Computed values

Calculations on monoclinic Ag4Hf2Se5S (Pm) with PET-OMat-S (machine-learned potential) yield a formation enthalpy of -0.69 eV per atom.

Calculations on tetragonal CBrN (P4/nmm) (under an applied pressure of 1.5 GPa) with LDA yield a volume per atom of 18.4 Å^3/atom.

With SevenNet-0 (machine-learned potential), we obtain for baddeleyite-type TaNO (under an applied pressure of 15 GPa) a volume per atom of 10.4 Å^3/atom. Experimentally, TaNO (P21/c) at ambient pressure has a volume of 10.66 Å³/atom (diffraction).

Calculations on RbSeO2F (P21/m) (-1.6% biaxial strain in the (001) plane) with HSE03 yield a computed VBM–CBM gap of 4.89 eV.